Computed values

Arsenic-site antimony ($\mathrm{Sb_{As}}$) in lautite (CuAsS) (on 1 of 8 sublattice sites) was studied in PBE, where its substitution energy equals 0.13 eV. Within PET-OMAD-S (machine-learned potential), Zr$_{2}$Hf$_{2}$CN$_{3}$ (space group No. 160) is found to have a volume of 11.8 Å³/atom. Within PBE, a film with its surfaces parallel to the (100) planes of ordered Ta$_{0.8}$Nb$_{0.2}$C (approx. thickness: 9 Å, orientation: {211} (parent cubic basis), substitution: Hf for outermost Ta) is found to have a density of states within about 0.2 eV of the Fermi level of 0.413 states/eV per atom. Within PBEsol, TiNbSi4 (space group Amm2) is found to have a lattice constant a of 3.578 Å, a lattice constant b of 3.524 Å and a lattice constant c of 13.58 Å. Within PBEsol+D3, the Al$_{2}$InSb$_{3}$ (11$\bar{2}$0) surface (space group No. 156) (6.7 Å thick film) is found to have an ionization potential of 4.75 eV. the GaAl$_{2}$As$_{3}$ (100) surface (space group No. 119) (10.0 Å thick film) was studied in TPSS (remark: doubtful: it includes the strain energy of another functional's geometry), where its surface energy equals 0.69 J/m2. the IrGe (010) surface (space group No. 62) (5.3 Å thick film) was studied in r2SCAN, where its surface energy equals 1.75 J/m2. Within r2SCAN+D3(BJ)-ATM, silver-site indium ($\mathrm{In_{Ag}}$) in B11 AgZr (on 1 of 16 sublattice sites) is found to have a density of states within about 0.4 eV of the Fermi level of 0.508 states/eV per atom. Experiment gives Zn2SrP2 (P-3m1) a band gap of 1.7 eV (powder, diffuse reflectance). Within PBEsol, Zn$_{2}$SrP$_{2}$ (space group No. 164) is found to have a calculated widest gap near the Fermi level of 0.703 eV and a calculated gap between filled and empty levels of 0.703 eV. Within AM05, the ordered Hg$_{0.5}$Zn$_{0.5}$S (11$\bar{2}$0) surface (space group No. 156) (7.9 Å thick film) is found to have an ionization potential of 5.89 eV. As measured, Co (Fm-3m) has a mean surface energy of 2.282 J/m² (high temperature, near melting point). Within LDA, the fcc Co (111) surface (6.1 Å thick film) (remark: doubtful: it includes the strain energy of another functional's geometry) is found to have a surface energy of 2.72 J/m2. A two-dimensional crystal of ordered AlSe$_{0.5}$S$_{0.5}$ was studied in PBEsol (remark: doubtful), where its ionization potential equals 5.33 eV.